Computed values

GaLaMg (P-62m) / PET-OMat-S (machine-learned potential) / cell volume per atom 25.7 Å3/atom [experimental value: volume 25.56 Å³/atom (diffraction)]
Ni3Pt2 (C2/m) / MEAM (force field) / cell volume per atom 12.6 Å3/atom
Cr2SbBr2I (Pmm2) / LDA / cell volume per atom 25.1 Å3/atom
hafnium tetrachloride (P2/c) / PBE+D3(BJ) / cell volume per atom 27.7 Å3/atom [experimental value: volume 27.35 Å³/atom (diffraction)]
spinel CdIn2O4 (Fd-3m) / PW91 / cell volume per atom 14.5 Å3/atom [experimental value: volume 13.75 Å³/atom (diffraction)]
Co3VN (P4/mmm) / PBEsol / cell volume per atom 10.1 Å3/atom
delafossite AgInO2 (R-3m) / r²SCAN+rVV10 / cell volume per atom 14.6 Å3/atom [experimental value: volume 14.63 Å³/atom (diffraction)]
RbCsS3 (Cmc2_1) / PBE / cell volume per atom 34.3 Å3/atom